Computed values

[r2SCAN+rVV10] TcN (P6_3/mmc, hexagonal): electronic DOS in a window of about ±0.2 eV centered on the Fermi energy = 0.592 states/eV per atom, Fermi velocity averaged over the Fermi surface = 5.768 10⁵ m/s
[LDA] ZrTaC2 (R-3m), +4.5% shear strain between [1-100] and [0001]: electronic DOS in a window of about ±0.2 eV centered on the Fermi energy = 0.281 states/eV per atom, Fermi velocity averaged over the Fermi surface = 7.114 10⁵ m/s, strain energy per atom = 18.50 meV atom⁻¹, shear component of the stress tensor = 11.26 GPa
[GGA-PBE] MnCoNiGe (F-43m, cubic): electronic DOS in a window of about ±0.2 eV centered on the Fermi energy = 0.901 states/eV per atom, Fermi velocity averaged over the Fermi surface = 3.003 10⁵ m/s, spin polarisation of the electronic states near the Fermi level = -45.66 %, largest local magnetic moment (spin contribution) = 3.198 μB
[GGA-PBEsol] IrPt2NiSi4 (Pm, monoclinic), -1.5% biaxial strain parallel to (001): electronic DOS in a window of about ±0.2 eV centered on the Fermi energy = 0.245 states/eV per atom, strain energy per atom = 6.910 meV atom⁻¹, avg. in-plane stress (+ = tension) = -5.362 GPa
[r²SCAN] NbV4Mo (F-43m, cubic) (remark: doubtful): electronic DOS in a window of about ±0.2 eV centered on the Fermi energy = 0.457 states/eV per atom
[r2SCAN+D3(BJ)-ATM] Ti2SeS (P-6m2): electronic DOS in a window of about ±0.2 eV centered on the Fermi energy = 0.580 states/eV per atom, Fermi velocity averaged over the Fermi surface = 2.399 10⁵ m/s
[GGA-PBE] Ti3HfCN3 (Amm2, orthorhombic), (100) plane strained biaxially by +2.25%, remaining dimensions unchanged: electronic DOS in a window of about ±0.2 eV centered on the Fermi energy = 0.395 states/eV per atom, strain energy per atom = 19.05 meV atom⁻¹, avg. in-plane stress (+ = tension) = 12.66 GPa
[GGA-PBE] TiTaCo2 (P4/mmm, tetragonal): electronic DOS in a window of about ±0.2 eV centered on the Fermi energy = 0.869 states/eV per atom, Fermi velocity averaged over the Fermi surface = 2.670 10⁵ m/s, modulus of rigidity (Hill average) = 71.79 GPa, polycrystalline Young's modulus (Hill) = 192.8 GPa, elastic tensor component C11 = 312.6 GPa, elastic tensor component C12 = 146.2 GPa
[LDA] simple cubic Sb (remark: doubtful): electronic DOS in a window of about ±0.2 eV centered on the Fermi energy = 0.467 states/eV per atom
[GGA-PBEsol] Zr4Al3 (P6/mmm, hexagonal), (0001) plane strained biaxially by +2.4%, remaining dimensions unchanged: electronic DOS in a window of about ±0.2 eV centered on the Fermi energy = 0.515 states/eV per atom, strain energy per atom = 18.66 meV atom⁻¹, avg. in-plane stress (+ = tension) = 6.077 GPa
[LDA] TiAu2 (I4/mmm): electronic DOS in a window of about ±0.2 eV centered on the Fermi energy = 0.712 states/eV per atom, Fermi velocity averaged over the Fermi surface = 1.614 10⁵ m/s, largest local magnetic moment (spin contribution) = 0.000 μB
[GGA-PBE] Ti4WC5 (R-3m, rhombohedral), +1% uniaxial strain parallel to [0001]: electronic DOS in a window of about ±0.2 eV centered on the Fermi energy = 0.231 states/eV per atom
[optB88-vdW] rock salt VC (Fm-3m, cubic), at p = 15 GPa: electronic DOS in a window of about ±0.2 eV centered on the Fermi energy = 0.549 states/eV per atom, Fermi velocity averaged over the Fermi surface = 4.735 10⁵ m/s
[GGA-PBE] Ti3Nb2N5 (R-3m), at 3 GPa: electronic DOS in a window of about ±0.2 eV centered on the Fermi energy = 0.402 states/eV per atom
[rSCAN] ordered LiSn0.5Si0.5 (P6_3/mmc, hexagonal), at p = 2 GPa: electronic DOS in a window of about ±0.2 eV centered on the Fermi energy = 0.360 states/eV per atom
[LDA] ordered NiS0.5Te0.5 (R3m, rhombohedral), -2.4% biaxial strain parallel to (0001): electronic DOS in a window of about ±0.2 eV centered on the Fermi energy = 0.550 states/eV per atom, Fermi velocity averaged over the Fermi surface = 5.451 10⁵ m/s, strain energy per atom = 11.36 meV atom⁻¹, avg. in-plane stress (+ = tension) = -4.526 GPa
[GGA-PBEsol] γ-MgAgSb, +2.4% biaxial strain parallel to (001): electronic DOS in a window of about ±0.2 eV centered on the Fermi energy = 0.166 states/eV per atom, Fermi velocity averaged over the Fermi surface = 6.893 10⁵ m/s, strain energy per atom = 5.023 meV atom⁻¹, avg. in-plane stress (+ = tension) = 1.348 GPa
[GGA-PBEsol] fcc Ag, at p = 6 GPa: electronic DOS in a window of about ±0.2 eV centered on the Fermi energy = 0.255 states/eV per atom, Fermi velocity averaged over the Fermi surface = 14.43 10⁵ m/s, melting point = 1545 K [measured: Ag (Fm-3m) at ambient pressure: melting point 1235 K (CRC Handbook value)]
[r²SCAN] ZrCrN2 (P4/mmm, tetragonal), constrained to the ZrTiN2 lattice: electronic DOS in a window of about ±0.2 eV centered on the Fermi energy = 0.322 states/eV per atom, Fermi velocity averaged over the Fermi surface = 5.885 10⁵ m/s, spin polarisation of the electronic states near the Fermi level = 41.91 %, largest local magnetic moment (spin contribution) = 3.111 μB
[LDA] LuCoTeSe (P3m1, trigonal), constrained to the ScCoTeSe lattice: electronic DOS in a window of about ±0.2 eV centered on the Fermi energy = 0.661 states/eV per atom, Fermi velocity averaged over the Fermi surface = 3.469 10⁵ m/s
[PBE+D2] TiN (Fm-3m), on the lattice of ZrN: electronic DOS in a window of about ±0.2 eV centered on the Fermi energy = 0.607 states/eV per atom, Fermi velocity averaged over the Fermi surface = 5.313 10⁵ m/s
[GGA-PBE] hcp Mg, -3.6% biaxial strain parallel to (11-20): electronic DOS in a window of about ±0.2 eV centered on the Fermi energy = 0.386 states/eV per atom, avg. in-plane stress (+ = tension) = -2.216 GPa
[GGA-PBEsol] orthorhombic PtGe: electronic DOS in a window of about ±0.2 eV centered on the Fermi energy = 0.249 states/eV per atom
[GGA-PBE] Al2Mo (P-3m1): electronic DOS in a window of about ±0.2 eV centered on the Fermi energy = 0.565 states/eV per atom, Fermi velocity averaged over the Fermi surface = 4.289 10⁵ m/s